compound & space group & case & theory & remark & result & lab value \\
\hline
Ba1 O18 Pb5 Sr2 Ta4 & P-6, No. 174 & - & HSE06 & - & formation enthalpy -2.36 eV atom⁻¹ & - \\
RuNO2F6 & Cmmm & at 1.5 GPa & HSE06+D3(BJ) & - & calculated bandgap energy 3.60 eV & - \\
Au1 F1 K2 & R-3m, No. 166 & - & HSE06 & without LO-TO splitting & highest phonon wavenumber at q = 0 (without LO–TO splitting) 169 cm^-1 & - \\
CuAu-ordered AlGaN$_{2}$ & - & - & PET-OMAD-S (machine-learned potential) & - & volume per atom 10.9 Å3/atom & - \\
hcp gold & - & starting from hexagonal close packing & GAM & - & basal-plane ρλ 8.702 10⁻¹⁶ Ω m²; out-of-plane (c-axis) ρλ product 9.359 10⁻¹⁶ Ω m² & - \\
Al3 Fe2 Ga1 & C2, No. 5 & - & MN15 & - & calculated bandgap energy 2.02 eV & - \\
Ca1 Ga4 Ti2 & I4/mmm, No. 139 & - & vdW-DF3-opt2 & - & volume per atom 17.5 Å3/atom & - \\
Al1 Co1 Ir1 Ti1 & F-43m, No. 216 & - & r2SCAN & - & minimum optical phonon frequency ω$_{min}$ at the Γ point (imaginary modes negative) 193.1 cm^-1 & - \\
As1 Na1 S2 & R-3m, No. 166 & - & HSE06 & - & calculated bandgap energy 1.74 eV & As1 Na1 S2 (P21/c): band gap = 2.23 eV \\
WNi3 & I4/mmm & at 5 GPa & HSE06 & - & minimum optical phonon frequency ω$_{min}$ at the Γ point (imaginary modes negative) 183.6 cm^-1 & - \\
Al7 As6 Sb1 & R3m, No. 160 & - & PET-OMAD-S+D3(BJ) (machine-learned potential) & - & bulk modulus 69 GPa & - \\
Hf1 Pt1 S5 Te1 Zr1 & Cm, No. 8 & - & r2SCAN+rVV10 & - & density of electronic states g(E) within roughly 0.4 eV on either side of the Fermi level 0.302 states/eV per atom; energy relative to the composition-weighted average of HfZrPtS$_{6}$ and HfZrPtTe$_{6}$ in their Cm forms 16.78 meV atom⁻¹ & - \\
Al2 Ga1 Mn1 & I4/mmm, No. 139 & - & r2SCAN & - & density of electronic states g(E) within roughly 0.2 eV on either side of the Fermi level 0.388 states/eV per atom; average band velocity magnitude at E$_{F}$ 4.797 10⁵ m/s; spin polarisation near the Fermi level 1.57 %; highest spin moment of any atom 2.878 μB & - \\
Nb2 Si4 Ti1 W1 & Pmm2, No. 25 & - & r2SCAN & - & formation enthalpy -0.28 eV atom⁻¹ & - \\
CrTiSi3C5 & P3m1 & -1% biaxial strain in the (0001) plane & r2SCANh & - & volume per atom 10.9 Å3/atom & - \\
Fe3Ge & Pm-3m & +1.6% biaxial strain in the (001) plane, other dimensions held & r2SCAN & without LO-TO splitting & highest phonon wavenumber at q = 0 (without LO–TO splitting) 284 cm^-1 & - \\
Co1 Cu3 & R-3m, No. 166 & at the lattice parameters of CoPt$_{3}$ & PBEsol & - & minimum optical phonon frequency ω$_{min}$ at the Γ point (imaginary modes negative) 59.16 cm^-1 & - \\
Cr2Mn & Cmcm & +1.6% biaxial strain in the (010) plane, other dimensions held & CHGNet 0.3.0 (machine-learned potential) & - & ΔE vs. the undeformed cell 6.107 meV atom⁻¹; average in-plane normal stress (+ tensile, − compressive) 4.958 GPa & - \\
Hg2 Mg1 Te4 Zn1 & Pmm2, No. 25 & - & HSE12 & - & directionally averaged hole effective mass (harmonic mean) 0.209 m_0; isotropic shear modulus μ (Hill approximation) 17.02 GPa; modulus of elasticity (Hill average) 45.04 GPa; highest Γ-point phonon frequency of the simulation cell 250.2 cm^-1; Hill-averaged Poisson ratio 0.323; polycrystalline longitudinal sound velocity 3.219 km s⁻¹ & - \\
B1 Te1 Zr2 & R-3m, No. 166 & - & PBEsol & - & electron-phonon resistivity at 300 K 29.0 μΩ cm & - \\
rhombohedral elemental selenium & R-3, No. 148 & under 2 GPa pressure & LDA & - & minimum optical phonon frequency ω$_{min}$ at the Γ point (imaginary modes negative) 105.4 cm^-1 & - \\
O4 Se3 Y4 & Amm2, No. 38 & - & r2SCAN & - & directionally averaged hole effective mass (harmonic mean) 0.212 m_0 & - \\
C1 Cr2 N1 Ti2 & Imma, No. 74 & - & HSE06 & - & bulk modulus 279 GPa & - \\
C2 Si1 Ta3 & P6$_{3}$/mmc, No. 194 & - & r2SCAN+SOC & - & formation enthalpy -0.61 eV atom⁻¹ & - \\